DFT results

According to GGA-PBEsol, AgBa2FO2 (space group R-3m, No. 166) (remark: doubtful) has a hole conductivity effective mass (directional harmonic mean) of 2.794 m0. According to WC, AlReSn (space group P4/nmm, No. 129) (remark: doubtful: it includes the strain energy of another functional's geometry) has an E_f of 0.01 eV/atom. At the SevenNet-0 (machine-learned potential) level, AgPdTa (space group Ama2, No. 40) shows a K_0 of 156 GPa. At the SG4 level, AgGaZr4 (space group I422, No. 97) shows a volume of 20.2 Å3/atom. According to GGA-PBEsol, GdKO2 (space group R-3m, No. 166) has a largest local magnetic moment (spin contribution) of 6.856 μ_B. In experiments on YCo3B2 (P6/mmm), the band gap is 0 eV (a metal, no gap). According to revTPSS, YCo3B2 (space group P6/mmm) has a calculated energy gap of 0.00 eV. According to r2SCAN+rVV10, Co4Ge4Zr3 (space group Immm, No. 71) ((001) in-plane biaxial strain of -2.4%, no out-of-plane cell relaxation) has a calculated energy gap of 0.00 eV. In experiments on SrZn2P2 (P-3m1), the band gap is 1.7 eV (powder, diffuse reflectance). According to HSE06@PBE, SrZn2P2 (space group P-3m1) has a calculated energy gap of 1.51 eV.